DFT results

PBEsol run on Sc3HgGa2 (P4/mmm) (remark: without LO-TO splitting) finished: highest-frequency Γ mode without LO–TO splitting = 226 cm⁻¹
r²SCAN run on Sc7AlN8 (Cmmm, no. 65) finished: lowest zone-center optical phonon frequency (negative if imaginary) = 172.9 cm⁻¹, direction-averaged lattice contribution to the thermal conductivity at room temperature = 14.60 W/mK, average lattice thermal conductivity of the isotopically pure crystal at room temperature = 14.61 W/mK
PET-OMat-S (machine-learned potential) run on Ti4W (R-3m, no. 166) finished: heat of formation = 0.04 eV atom⁻¹
BEEF-vdW run on LiIn2AsTe2 (I-4m2) (remark: without LO-TO splitting) finished: highest-frequency Γ mode without LO–TO splitting = 335 cm⁻¹
r²SCAN run on ZnV2O6 (Amm2, no. 38), +2% biaxial strain in the (001) plane, other dimensions held finished: calculated band gap Eg = 2.04 eV [measured: unstrained ZnV2O6 (C2/m): band gap 2.09 eV (powder, diffuse reflectance)]
r²SCAN run on In3GaAl2P6 (Pmm2, no. 25) finished: K0 = 79 GPa
HSE06 run on W2B (I4/mcm, no. 140) finished: average DOS within approximately ±0.4 eV of the Fermi level = 0.420 states/eV per atom
SevenNet-0 (machine-learned potential) run on V2NbSb (Ama2, no. 40) (remark: without LO-TO splitting) finished: highest-frequency Γ mode without LO–TO splitting = 213 cm⁻¹
HSE06 run on ScMoN3 (Ama2, no. 40) finished: volume = 13.0 Å³/atom
WC run on NbCu5 (F-43m, no. 216) (remark: doubtful: it includes the strain energy of another functional's geometry) finished: heat of formation = 0.10 eV atom⁻¹
MACE-MPA-0 (machine-learned potential) run on V2TiMoSi4 (Pmm2, no. 25) (remark: without LO-TO splitting) finished: highest-frequency Γ mode without LO–TO splitting = 269 cm⁻¹
PBEsol run on Mg2CdZn3Te6 (P3m1, no. 156) (remark: without LO-TO splitting) finished: highest-frequency Γ mode without LO–TO splitting = 287 cm⁻¹
PET-MAD-S 1.6 (machine-learned potential) run on CuGa3Bi2Te2 (P-4m2, no. 115) finished: volume = 29.8 Å³/atom
HSE06 run on BaOsO3 (Pm-3m), at 12 GPa (remark: without LO-TO splitting) finished: highest-frequency Γ mode without LO–TO splitting = 671 cm⁻¹
PBEsol run on IrPt2 (P-3m1, no. 164) (remark: without LO-TO splitting) finished: highest-frequency Γ mode without LO–TO splitting = 178 cm⁻¹
HSE06 run on Sc2Co2MnFeGe4 (C222, no. 21) (remark: not the ground state) finished: volume = 16.0 Å³/atom